DFT results

At the GGA-PBE level, Sn replacing Al (Sn_{Al}) (site 2 of 5) in GaAl5N6 (No. 8) (1 in 10) shows a substitution energy of 5.36 eV.

According to vdW-DF, YScInAlN4 (No. 6) has a directionally averaged hole effective mass (harmonic mean) of 0.484 mₑ.

According to non-SCC DFTB+LJ (tight binding), boron nitride (No. 187) (remark: doubtful) has an average electron effective mass of 0.79 mₑ.

At the SevenNet-0 (machine-learned potential) level, Ca3SnTa4O14 (No. 166) shows a ΘD (elastic) of 499.2 K.

According to WC, the (010) surface of TiMo (Cmmm) (9.3 Å film) has a mean density of states in a window of roughly ±0.2 eV centred on EF of 1.194 states/eV per atom.

According to LDA, VMn (No. 221) has a unit cell dimension a of 2.810 Å, a volumetric mass density of 7.920 g/cm³, a mean nearest-neighbor separation of 2.434 Å and a closest atom–atom distance of 2.434 Å. As measured, it has a = 2.904 Å (powder, X-ray Debye-Scherrer).

According to r²SCAN, MgZn2-type ZrRe2 has a unit cell dimension a of 5.275 Å and a cell length c of 8.648 Å. Experiment gives it a = 5.262, c = 8.593 Å (MgZn2 type (C14), X-ray diffraction).

According to LDA, In4As2PSb (No. 111) has a cell volume per atom of 28.4 Å^3/atom.

According to GGA-PBE, Sb replacing Te (Sb_{Te}) in a sheet of TiSeTe (1 in 12) has a substitution energy of 1.03 eV.

At the GGA-PBE level, W3MoSi8 (C2/m) shows a unit cell dimension a of 9.095 Å, a unit-cell parameter b of 9.127 Å and a cell length c of 4.547 Å.

At the HSE06@PBE level, the (11-20) Ga2AlP3 surface (No. 156) (7.8 Å film) shows a calculated Eg (direct) of 2.339 eV.

At the LDA level, the (111) CaF2-type AuIn2 surface (3.9 Å film) shows a mean density of states in a window of roughly ±0.2 eV centred on EF of 0.504 states/eV per atom.